First-principles data

According to PBE, VSi [Amm2] (+1% uniaxial strain along [001]) has a longest distance from Si to its first shell of neighbours of 2.968 Å. According to PBE+D3(BJ), hexagonal HgO has a calculated band gap of 1.45 eV. In the lab, HgO (montroydite, Pnma) shows a band gap of 1.9 eV. At the SevenNet-l3i5 (machine-learned potential) level, NiAs-type RhBi shows a volume of 21.7 Å³/atom. Measurements on RhBi (P63/mmc) find a volume of 20.55 Å³/atom (diffraction). According to PBEsol, Pd2GeSi [Pmn21] (+1.5% uniaxial strain along [001]) has a lattice constant a of 3.415 Å, a lattice constant b of 5.715 Å, a lattice constant c of 6.248 Å, a density of 8.538 g/cm³, a mean distance to the nearest neighbour of 2.468 Å and a shortest distance from Si to its first shell of neighbours of 2.431 Å. According to r²SCAN, CoPt5GeSi5 [Pm] has an energy of formation of -0.52 eV/atom. At the PBEsol level, Pt7Cu [Fm-3m] (remark: doubtful: it includes the strain energy of another functional's geometry) shows an energy of formation of -0.05 eV/atom. At the PBEsol level, InGaAsSb [P3m1] shows a volume of 28.4 Å³/atom. At the r²SCAN level, CdSn3S4 [P4mm] (remark: doubtful: it includes the strain energy of another functional's geometry) shows an energy of formation of -0.35 eV/atom. At the GFN1-xTB (tight binding) level, 24R-SiC [R3m] (+1% biaxial strain in the (0001) plane) shows a hole mass (harmonic mean over directions) of 0.880 m_e, an energy relative to the unstrained cell of 3.403 meV/atom and a mean in-plane stress, positive in tension of 4.761 GPa. Experimentally, unstrained SiC (4H, P63mc) has a hole mass of 1 m_e (density-of-states). At the PET-MAD-S 1.6 (machine-learned potential) level, HfZr4N5 [R-3m] (-1.5% uniaxial strain along [0001]) shows a volume of 12.0 Å³/atom. At the PBEsol level, CdSnH3F3 [Pmmm] shows a lattice constant a of 3.709 Å, a lattice constant b of 4.086 Å, a lattice constant c of 8.822 Å, a density of 3.616 g/cm³ and a mean distance to the nearest neighbour of 1.940 Å. At the rev-vdW-DF2 level, CaSn2O3 [P4/nmm] (on the lattice of PbSn2O3) shows a density of states within about 0.4 eV of the Fermi level of 0.176 states/eV per atom. According to WC, a free-standing 2D crystal of HfSe2 (on the lattice of NbSe2) has a work function of 5.15 eV. At the PBE level, Ca3VN3 [Cmcm] shows a calculated band gap of 0.68 eV. At the r²SCAN level, HfZrTi2O8 [C2/m] (+1% biaxial strain in the (100) plane, other dimensions held) shows a mean electron mass of 1.02 m_e. According to rigid-ion Morse (force field), anatase TiO2 [I41/amd] (remark: without LO-TO splitting) has a top optical phonon of 776 cm-1. When TiO2 (I41/amd) is measured, the highest zone-centre phonon is 639 cm⁻¹ (anatase, powder, Raman).